{"formula": "BaEu₃O₄", "sg": "Pm3̄m", "xc": "HSE06", "calculated Eg [eV]": 0.6}
{"formula": "CaPt₅", "sg": "P6/mmm", "xc": "PBE", "calculated Eg [eV]": 0.0}
{"formula": "wurtzite InN", "sg": "P63mc", "xc": "r²SCAN0", "calculated Eg [eV]": 1.6, "experiment": "band gap = 0.7 eV (photoluminescence)"}
{"formula": "Sn2GeC", "sg": "P-4m2", "case": "-2% biaxial strain in the (001) plane", "xc": "PBE", "calculated Eg [eV]": 0.0}
{"formula": "Mo₂SSe₂Te", "sg": "P3m1", "case": "+4.5% shear deformation between [112̄0] and [0001]", "xc": "GW (G0W0 from PBE)", "remark": "doubtful", "calculated Eg [eV]": 0.9}
{"formula": "Sn₃HfO₈", "sg": "P2/m", "xc": "PBE", "calculated Eg [eV]": 1.3}
{"formula": "KGaCl₂Br₂", "sg": "C2/m", "case": "constrained to the TlGaCl₂Br₂ lattice", "xc": "HSE06@PBE", "calculated Eg [eV]": 2.8}
{"formula": "HfO₂", "sg": "P4₂/nmc", "case": "[001] axis strained uniaxially by -2%", "xc": "PBE0@PBE", "calculated Eg [eV]": 7.1, "experiment": "unstrained HfO2 (phase not stated): band gap = 5.8 eV (approximate value)"}
{"formula": "InSe", "sg": "R3m", "case": "at 1.5 GPa", "xc": "HSE06@PBE", "calculated Eg [eV]": 1.0, "experiment": "InSe (rhombohedral, R3m) at ambient pressure: band gap = 1.32 eV (indirect)"}
{"formula": "Y₂GeSiO₇", "sg": "C2/m", "case": "[100] axis strained uniaxially by -3%", "xc": "PBE", "calculated Eg [eV]": 4.5}
{"formula": "HfZrSi₂O₈", "sg": "I4̄m2", "case": "-1.5% biaxial strain parallel to (001)", "xc": "LDA", "calculated Eg [eV]": 4.8}
{"formula": "zinc-blende AgI", "case": "initialized in the I4̄m2 phase", "xc": "LDA", "calculated Eg [eV]": 1.1, "experiment": "band gap = 2.8 eV (zincblende)"}
{"formula": "HfTiMo₂C₄", "sg": "C2/m", "case": "[010] axis strained uniaxially by -2%", "xc": "PBE+rVV10L", "calculated Eg [eV]": 0.0}
{"formula": "CdZnO₂", "sg": "Pmc2₁", "case": "uniaxial [001] strain of +3%, laterally clamped", "xc": "B3LYP", "calculated Eg [eV]": 1.8}
{"formula": "TiInO₃", "sg": "R3c", "xc": "PBE", "calculated Eg [eV]": 0.0}
{"formula": "zinc-blende GaN", "sg": "F4̄3m", "xc": "GW (G0W0 from PBE)", "calculated Eg [eV]": 2.9, "experiment": "band gap = 3.24 eV (zincblende, 300 K, direct)"}